BaYSi4N7 [No. 186] / HSE / calculated least direct gap: 4.42 eV / density: 4.65 g/cm³ / energy above competing phases: -14 meV/atom [measured: optical gap = 4.9 eV (for creating an exciton, at an unstated temperature, by diffuse reflectance), density = 4.634 g/cm³ (powder, from X-ray cell)]
ZnSiAsP [Cc] / HSE / calculated least direct gap: 1.79 eV
calcium tin fluoride Ca3SnF2 [No. 63] / HSE / calculated least direct gap: 1.46 eV
LiAl(CN2)2 [Pbcn] / HSE / calculated least direct gap: 4.84 eV
lanthanum gallium oxide La3GaO6 [No. 36] / HSE / calculated least direct gap: 5.65 eV / calculated band gap with spin-orbit coupling: 5.50 eV / density: 6.15 g/cm³ / energy above competing phases: 2 meV/atom
cubic BaTiO3 [Pm-3m] / r2SCAN0 / calculated least direct gap: 4.36 eV / density: 6.21 g/cm³ / energy above competing phases: 9 meV/atom [measured: band gap = 3.41 eV (thermal gap from high-temperature equilibrium conductivity (above 600 C), conductivity minimum vs PO2), density = 6.02 g/cm³ (cubic)]
Ga2Si2O7 [No. 15] / HSE / calculated least direct gap: 6.06 eV / calculated band gap with spin-orbit coupling: 6.06 eV
cadmium zinc sulfide Cd4ZnS5 [No. 160] / HSE / calculated least direct gap: 2.23 eV
wurtzite-stannite Ag2HgGeS4 / HSE / calculated least direct gap: 1.35 eV
cadmium oxalate (CdC2O4) [No. 14] / r2SCAN+rVV10 / calculated least direct gap: 3.84 eV
Ga4AsP3 [P-43m] / HSE / calculated least direct gap: 1.95 eV / density: 4.42 g/cm³ / energy above competing phases: 8 meV/atom
alpha-rubidium azide / r2SCANh / calculated least direct gap: 5.47 eV / calculated band gap with spin-orbit coupling: 5.47 eV / density: 2.85 g/cm³ / energy above competing phases: -60 meV/atom [measured: density = 2.79 g/cm³]
Bi4GeSe7 [No. 164] / HSE / calculated least direct gap: 0.86 eV
CuIn3Sb2Te2 [No. 115] / HSE / calculated least direct gap: 0.56 eV / calculated band gap with spin-orbit coupling: 0.31 eV
gallium aluminum nitride Ga2AlN3 [No. 44] / HSE / calculated least direct gap: 3.75 eV [measured: Ga2AlN3 (alloy, P63mc): band gap = 4.09 eV (film, photoluminescence peak)]
copper beryllium gallium telluride CuBe2GaTe4 [No. 82] / r²SCAN / calculated least direct gap: 1.30 eV
lithium lanthanum copper oxide LiLa4CuO8 [No. 65] / HSE / calculated least direct gap: 2.81 eV / density: 6.91 g/cm³ / energy above competing phases: 14 meV/atom
cadmium indium tin arsenide CdIn2SnAs4 [No. 121] / HSE06+D3 / calculated least direct gap: 0.51 eV / calculated band gap with spin-orbit coupling: 0.41 eV / density: 5.80 g/cm³ / energy above competing phases: 2 meV/atom
Sc2(CN2)3 [R-3c] / HSE / calculated least direct gap: 4.69 eV
CuIn2AsS2 [No. 119] / HSE / calculated least direct gap: 0.64 eV
NaCuNiSnO4 [No. 10] / r²SCAN / calculated least direct gap: 1.15 eV
cesium hafnium oxide Cs2Hf2O5 [No. 12] / r2SCAN0 / calculated least direct gap: 6.52 eV / density: 6.44 g/cm³ / energy above competing phases: 48 meV/atom
kyanite (Al2SiO5) [P-1] / HSE / calculated least direct gap: 7.89 eV [measured: band gap = 9.4 eV (kyanite, 300 K, normal-incidence specular reflectance)]
strontium orthostannate (Sr2SnO4) [No. 55] / HSE / calculated least direct gap: 4.21 eV [measured: Sr2SnO4 (Cmce): optical gap = 4.6 eV (roughly, at an unstated temperature, by optical absorption)]